Calculated properties

1. Er3Zn6Si2 (R-3m): r2SCAN, with faces that a learned potential relaxed and DFT didn't formation energy of a 5 nm nanoparticle from MLIP-relaxed slabs (no DFT relaxation) -0.310 eV per atom
2. CuAl2O3(OH) (P2_1/m): r2SCAN+D4 formation energy -2.41 eV per atom
3. BaIrAl (P4/nmm): r2SCAN+rVV10 shear elastic modulus 17 GPa, Young modulus 43 GPa
4. CaAgSF (Pccm): DFT-r2SCAN formation energy -2.24 eV per atom
5. Al35BN36 (P3m1): DFT-r2SCAN net magnetization 0.00 μB per atom
6. Hf3W2(PO4)6 (R3): r2SCAN+U bulk modulus B_0 113 GPa
7. Si3O5 (P1): r2SCAN+U net magnetization 0.00 μB per atom
8. Ca2N (R-3m): r2SCAN+rVV10 atomic volume 23.7 Å³/atom [measured: volume 24.02 Å³/atom (298 K, diffraction)]
9. BeTe (P4_2/mnm): r2SCAN+rVV10 density 4.83 g/cm3, energy relative to competing phases 77 meV atom⁻¹, E_coh 3.58 eV per atom [measured: BeTe (F-43m): density 5.09 g/cm³, cohesive energy 661 kJ/mol (heats of formation)]
10. BaGdO3 (R-3c): DFT-r2SCAN calculated energy gap 0.00 eV
11. Ba3GeO (P4_2/nmc): r2SCAN+rVV10 atomic volume 30.5 Å³/atom
12. CsZr4N5 (P6_3/mmc): r2SCAN+rVV10 net magnetization 0.00 μB per atom
13. SrPt3O6 (Cmmm), ion: O, by: vacancy, charge: 0, directions: 1: r2SCAN (on a learned potential's structures, which DFT didn't relax again where its forces were small, with any size correction from that potential's own relaxations) O vacancy migration energy (neutral supercell, easiest path) 2.51 eV
14. Ca2TiSiO6 (P2_1/c): DFT-HSE06 calculated smallest direct gap 4.44 eV
15. Ca16Si3Sb2Te7 (P1), Vac(Te)⁰ defect, Te-rich chemical potentials: r2SCAN+rVV10 formation enthalpy 4.31 eV
16. MgGeSb2 (I-42d): RPBE (remark: −0.49 eV and −0.65 eV on other faces) O adsorption energy (RPBE) -0.32 eV
17. ZnIn2Se4 (I-4), (100) surface plane: r2SCAN+rVV10 valence band maximum below the vacuum level 6.08 eV
18. FeTi3O8 (Immm): r2SCAN+U bulk modulus B_0 211 GPa
19. Hg18GeS20 (P-42m): r2SCAN+rVV10 formation energy -0.21 eV per atom
20. ZrNi4In (F-43m), C(i) defect: DFT-r2SCAN C binding energy (one added atom) -2.06 eV, ΔV on adding one C atom 9.4 Å³, Δμ_tot of the cell upon incorporation of a single C atom 1.41 μB
21. InGeO2N (C2/m): DFT-HSE06 calculated smallest direct gap 1.92 eV, calculated band gap with SOC 1.52 eV, density 6.45 g/cm3, energy relative to competing phases 76 meV atom⁻¹
22. PbP3 (R-3m): r2SCAN+rVV10 formation energy 0.00 eV per atom
23. CsBiO2 (C2/c), (130) surface: r2SCAN+rVV10 specific surface energy 0.32 J m⁻²
24. BaHfSe3 (Pnma), (100) surface plane: r2SCAN+rVV10 valence band maximum below the vacuum level 5.93 eV
25. SrLa16Au24Al7 (Cm): DFT-r2SCAN bulk modulus B_0 74 GPa
26. K3TaS4 (Pnma): r2SCAN+rVV10 shear elastic modulus 10 GPa, Young modulus 25 GPa
27. TaWB2 (C2/m): DFT-r2SCAN atomic volume 10.8 Å³/atom
28. Th2CuAl2Si3 (P3m1): DFT-r2SCAN atomic volume 20.6 Å³/atom
29. Ni2ZnSi3 (R3m), (11-23) surface, no spin: DFT-r2SCAN specific surface energy 1.54 J m⁻²
30. K4CuCl5 (C2/m): DFT-r2SCAN atomic volume 30.9 Å³/atom
31. As15NF80 (P-6m2): rev-vdW-DF2 net magnetization 0.00 μB per atom
32. Ca4Al2Sb2Se3 (C2/m), neutral Se vacancy, Se-rich: DFT-r2SCAN formation enthalpy 4.21 eV